Within DFT-r2SCAN, orthorhombic RhGe (rhodium germanide) (space group Pnma, No. 62) is found to have an E_f of -0.6 eV per atom. In the lab, RhGe (Pnma) shows a formation enthalpy of -110 kJ/mol (by direct synthesis calorimetry).
Rb2KCu3AsP (space group R3m) was studied in DFT-HSE06, where its E_f equals -0.4 eV per atom.
Within r2SCAN+rVV10, monoclinic Ge4SeSTe2 (space group Pm, No. 6) (2 + 2 superlattice) is found to have an E_f of -0.1 eV per atom.
Within DFT-PBEsol, L12 Pd3Sn (space group Pm-3m, No. 221) is found to have an E_f of -0.5 eV per atom.